DFT results

## ordered AlSb0.5As0.5 (space group R-3m)
SOGGA results
Voigt–Reuss–Hill shear modulus: 27.05 GPa
E_Hill: 70.21 GPa
C11: 96.36 GPa
C12: 38.56 GPa
C13: 34.23 GPa
C33: 114.8 GPa

## In2 Nb1 Ru8 Sc5 (space group P2/m)
r2SCAN+SOC results
electronic density of states near the Fermi level (within about 0.4 eV): 0.715 states/eV per atom

## Co3 Ta1 (space group R-3m)
r2SCAN results
cell length a: 5.109 Å
c lattice constant: 18.59 Å
crystallographic density D_x: 12.73 g/cc
average nearest-neighbor distance ⟨d_NN⟩: 2.467 Å
closest interatomic contact involving cobalt: 2.408 Å
experiment: a = 5.186, c = 18.87 Å (diffraction); Co3 Ta1 (α, Cu3Au type, Pm-3m): density 12.25 g/cm³ (X-ray density, metastable phase, X-ray diffraction)

## Cu3 Sn1 (space group P6_3/mmc), -1.2% (11-20) biaxial strain
PET-MAD-S 1.6 (machine-learned potential) results
E_strain: 1.792 meV per atom
direction-averaged in-plane stress σ_ip (positive for tension): -1.748 GPa